Computed values

According to GFN1-xTB (tight binding), zincblende InN (-1.5% equibiaxial strain in (001)) has a mean atomic volume of 17.2 Å³ per atom. Experimentally, unstrained InN (P63mc) has a volume of 15.39 Å³/atom (diffraction).
At the WC level, KLiCu2Te2 (space group P-3m1) shows a mean atomic volume of 22.7 Å³ per atom.
At the PBE level, TaSiC2 (space group P3m1) (+0.5% equibiaxial strain in (0001)) shows a mean atomic volume of 12.5 Å³ per atom.
According to PBE, SrCaNi4As4 (strontium calcium nickel arsenide) (space group C2/m) has a mean atomic volume of 17.7 Å³ per atom.
At the r2SCAN level, Cs3AuSe (cesium gold selenide) (space group P63/mmc) shows a mean atomic volume of 55.4 Å³ per atom.
According to PBE, Pb2ZrSnO6 (space group P4/mmm) (at 15 GPa) has a mean atomic volume of 13.2 Å³ per atom.
According to SevenNet-l3i5 (machine-learned potential), Zn2Ga2O5 (space group P63/mmc) has a mean atomic volume of 11.4 Å³ per atom.
According to r2SCAN, beta-tin Si (-1.2% uniaxial deformation along [110]) has a mean atomic volume of 15.1 Å³ per atom. Experimentally, unstrained Si (Fd-3m) has a volume of 20.02 Å³/atom (diffraction).
According to PET-OMat-S (machine-learned potential), Sn2Si (tin silicide) (space group P3m1) has a mean atomic volume of 30.8 Å³ per atom.
At the SevenNet-l3i5 (machine-learned potential) level, Sr2RuO2S2 (space group Imm2) (-1% biaxial strain in the (001) plane) shows a mean atomic volume of 18.2 Å³ per atom.
At the PBE level, HfWO4 (hafnium tungsten oxide) (space group Cmmm) (-0.5% equibiaxial strain in (001)) shows a mean atomic volume of 12.2 Å³ per atom.
At the PBE+D4 level, Sr2NH (space group R-3m) shows a mean atomic volume of 19.6 Å³ per atom.
At the LDA level, the Sc-Ag-Sn compound Sc2AgSn (space group F-43m) shows a mean atomic volume of 19.8 Å³ per atom.
At the PBE level, YScO3 (yttrium scandium oxide) (space group P2/m) (-1% equibiaxial strain in (001)) shows a mean atomic volume of 12.5 Å³ per atom.
According to MS2, the Mg-Y-Au-Pb compound MgYAuPb (space group F-43m) (+2% equibiaxial strain in (001)) has a mean atomic volume of 23.2 Å³ per atom.
At the MACE-MPA-0 (machine-learned potential) level, the In-Cu-Sn-Bi compound InCuSnBi (space group P3m1) shows a mean atomic volume of 26.4 Å³ per atom.
According to MEAM (force field), the Mn-Co compound MnCo (space group Pm-3m) (+1.5% equibiaxial strain in (111)) has a mean atomic volume of 11.6 Å³ per atom.
At the r2SCAN level, GeTiO3 (space group Pm-3m) shows a mean atomic volume of 11.5 Å³ per atom.
At the PBEsol level, Sn2Ge5Pb (space group R3m) shows a mean atomic volume of 27.8 Å³ per atom.
According to r2SCAN, the Li-Pd-Ga compound LiPdGa2 (space group Pm-3m) has a mean atomic volume of 14.6 Å³ per atom. In the lab, LiPdGa2 (Fm-3m) shows a volume of 13.87 Å³/atom (diffraction).
At the MACE-MPA-0 (machine-learned potential) level, FeNiTe2 (iron nickel telluride) (space group P-3m1) (-3% equibiaxial strain in (10-10)) shows a mean atomic volume of 18.0 Å³ per atom.
According to PBE, Mg2SnSiN4 (space group Pc) has a mean atomic volume of 12.5 Å³ per atom.
At the PBE level, Hf2Ge (hafnium germanide) (space group I4/mcm) (-1.5% equibiaxial strain in (100)) shows a mean atomic volume of 19.1 Å³ per atom.
At the r2SCAN level, RbYTe2 (rubidium yttrium telluride) (space group P63/mmc) shows a mean atomic volume of 37.6 Å³ per atom.